compound; space group; case; experiment; functional; result
Li2HfCl4F2; I4/mmm; -; -; r2SCAN+rVV10; "G-modulus 17 GPa; modulus of elasticity in tension 42 GPa"
Tl3SbS3; R3m; -; band gap 1.48 eV (direct); G0W0 with spin-orbit coupling; theoretical band gap 1.1 eV
LuYAl2O6; P21/m; -; -; r²SCAN; theoretical minimum direct energy gap 6.61 eV
KAuSb; P63/mmc; -; -; r²SCAN; net spin moment 0.1 μB per atom
LiBeN; P21/c; -; -; r2SCAN+rVV10; formation energy per atom -1.0 eV per atom
BaYAgTe3; Cmcm; -; -; HSEsol; formation energy per atom -1.5 eV per atom
CaRu2; P63/mmc; -; -; GGA-PBEsol; net spin moment 0.0 μB per atom
AuTeCl; P-3; -; -; r2SCAN+D4; net spin moment 0.0 μB per atom
NaMn2F6; R3; -; -; r2SCAN+U; formation energy per atom -2.9 eV per atom
BaAg2; P6/mmm; -; BaAg2 (Imma): volume 28.16 Å³/atom (diffraction); r²SCAN; cell volume per atom 30 A^3/atom
La3Mo4O16F; P-1; -; -; r2SCAN+rVV10; net spin moment 0.0 μB per atom
Mn3Rh2Ir2; I4/mmm; -; -; GGA-PBE; formation energy per atom -0.2 eV per atom
Ba2PoI2; R-3m; -; -; rev-vdW-DF2; theoretical minimum direct energy gap 2.71 eV
Li2C6(CO3); P321; -; -; r2SCAN+rVV10; cell volume per atom 9 A^3/atom
AgBiP2S6; P-1; -; -; r2SCAN+rVV10; "D_calc 4.33 g cm⁻³; energy above the lowest-energy combination of other phases -11 meV/atom; atomisation energy per atom 3.48 eV per atom"
LiCrMo2O8; P2; -; LiCrMo2O8 (P-1): ordered moment 2.3 μB (for Cr, low-temperature neutron diffraction); r2SCAN+U; "highest magnetic moment on any atom 2.38 μB; magnetization 0.00 T; lowest energy among non-FM spin configurations, referenced to FM -1 meV per magnetic atom"
Ba2BiO3I; P4/nmm; -; -; HSE06; theoretical band gap 1.9 eV
Fe5Co4Si3; P-3m1; -; -; r²SCAN; cell volume per atom 11 A^3/atom
NbVCl6; R-3; -; -; r2SCAN+U; cell volume per atom 23 A^3/atom
Hf3ZrCl4; Pm; -; -; HSE06; theoretical band gap 0.0 eV
In2WO4; C2/c; -; -; GGA-PBE; cell volume per atom 28 A^3/atom
Ce5Pa; I41/amd; -; -; r²SCAN; cell volume per atom 25 A^3/atom
Co4F11; P1; -; -; r²SCAN; net spin moment 0.1 μB per atom
LiMnPd3O5; F222; -; -; r2SCAN+U; "D_calc 6.51 g cm⁻³; energy above the lowest-energy combination of other phases 70 meV/atom; density of states at the Fermi level 0.11 per eV per atom"
AgF (argentous fluoride); P63/mmc; -; AgF (Fm-3m): smallest direct gap 4.63 eV (single crystal, direct transition at zone centre); HSE06; theoretical minimum direct energy gap 1.82 eV
La2AsTe; R-3m; no spin; -; r²SCAN; compression modulus 63 GPa
Zr3V2Ge3B; P63/mcm; -; -; r²SCAN; net spin moment 0.0 μB per atom
SrCu2S2; P-3m1; -; -; HSE06; formation energy per atom -1.1 eV per atom
Hg4ReO4; Fddd; -; -; r²SCAN; formation energy per atom -0.9 eV per atom
Hg3TeCl4; R3; -; -; GGA-PBE; net spin moment 0.0 μB per atom
Li2Mn5Ga3Al2; P4/mmm; -; -; r²SCAN; net spin moment 0.0 μB per atom
Cs2MgSn; Cmcm; -; -; r²SCAN; formation energy per atom -0.3 eV per atom